First-principles data

Compound	Space group	System	Method	Result	experiment
Ca$_5$CAs$_2$	Pbam, #55	-	r2SCAN	E$_f$ -0.8 eV/atom	-
WPt$_3$ intermetallic	I4/mmm, #139	(213) slab	r2SCAN	surface energy per unit area 2.4 J m⁻²	-
VH	I-4m2	no spin	r2SCAN	crystallographic density D$_x$ 5.49 g/cm3; cohesive energy E$_c$ 3.74 eV/atom; DOS at E$_F$ 0.278 per eV per atom	VH (phase not stated): density = 5.4 g/cm³
MgAgIn$_3$Bi$_4$ intermetallic	P$\bar{4}$3m, #215	(111) slab	r²SCAN+rVV10	surface energy per unit area 0.5 J m⁻²	-
NaCu$_2$O$_3$ (sodium copper oxide)	Cmmm, #65	-	r²SCAN+U	theoretical bandgap 0.0 eV	-
Cu2Ru2O5	C2/m	-	r2SCAN	theoretical lowest direct bandgap 0.56 eV	-
KNb$_6$Te$_8$ (potassium niobium telluride)	P$\bar{3}$, #147	-	r²SCAN+rVV10	G-modulus 45 GPa; Young's modulus 112 GPa	-
Fe$_3$AlF$_{12}$ (iron aluminum fluoride)	C2, #5	-	r²SCAN+U	E$_f$ -2.9 eV/atom	-
Ni$_{11}$Ir intermetallic	P4/mmm, #123	-	a learned potential, Reuss's bound at 300 K, on a structure that the potential relaxed and DFT didn't	Reuss bulk modulus at room temperature from a machine-learning interatomic potential 195.9 GPa	-
TaMn$_2$Ba$_4$SbO$_{11}$F	I4$_1$md, #109	transition: Néel	HSE06 fit to orders, Monte Carlo	Néel temperature T$_N$ from a fit to HSE06 energies of magnetic orderings 77 K	-
ScCoPd$_2$ intermetallic	P4/mmm, #123	-	PBEsol	volume 14 A^3/atom	-
Y$_3$CoFe$_3$O$_{10}$ (yttrium cobalt iron oxide)	C2/m, #12	-	r2SCAN	crystallographic density D$_x$ 5.14 g/cm3; energy relative to competing phases 42 meV/atom; cohesive energy E$_c$ 6.08 eV/atom	-
FrFe$_2$Cl$_7$ (francium iron chloride)	P2$_1$/m, #11	-	r²SCAN+U	volume 28 A^3/atom	-
Nb$_{15}$Fe$_{16}$Sb$_{16}$ (niobium iron antimonide)	I$\bar{4}$3m, #217	double counting: fixed, bands: pbesol, kelvin: 600	PBEsol+DMFT at 600 K with a fixed double counting	share of the density of states projected onto magnetic ions at the poorer gap edge in dynamical mean-field theory (0 if there is no gap or a wide band sets it) 0.00 %	-
AgGeBr$_3$	P1, #1	-	r²SCAN, static, by perturbation theory	static powder SHG coefficient 12.86 pm/V; max. static d$_{eff}$ (all polarizations parallel) 28.48 pm/V	-
SrW$_5$Ge$_3$ (strontium tungsten germanide)	Pmma, #51	-	r2SCAN	E$_f$ -0.1 eV/atom	-
RbTlBr$_4$ (rubidium thallium bromide)	I4$_1$/a, #88	-	r²SCAN+rVV10	E$_f$ -1.1 eV/atom	-
CuAgC (copper silver carbide)	P6$_3$/mmc, #194	-	r2SCAN	theoretical bandgap 0.0 eV	-
SrBr$_2$ (strontium bromide)	P4/n, #85	-	r2SCAN	relative energy of the rutile phase 29 meV/atom	-
GeSiS	P-1	-	r²SCAN+rVV10	E$_f$ -0.3 eV/atom	-
Cs$_4$CuAlTe$_4$ (cesium copper aluminum telluride)	I222, #23	(010) slab	r2SCAN	surface energy per unit area 0.1 J m⁻²	-
La$_2$CuAlO$_6$ (lanthanum copper aluminum oxide)	P2$_1$/c, #14	-	r²SCAN+U	crystallographic density D$_x$ 6.61 g/cm3; energy relative to competing phases 76 meV/atom	-
Y2O3	Fddd	-	the learned potential PET-MAD, at its own relaxed structure and not DFT's	MLIP-relaxed volume 16.29 A^3/atom; MLIP formation energy (MLIP-relaxed structures) -3.678 eV/atom; MLIP energy above competing phases (MLIP-relaxed structures) 216 meV/atom	Y2O3 (Ia-3): volume = 14.81 Å³/atom (diffraction), formation enthalpy = -1906.7 kJ/mol
Mo$_5$P$_3$ (molybdenum phosphide)	Pm, #6	-	r²SCAN+rVV10	theoretical bandgap 0.0 eV	-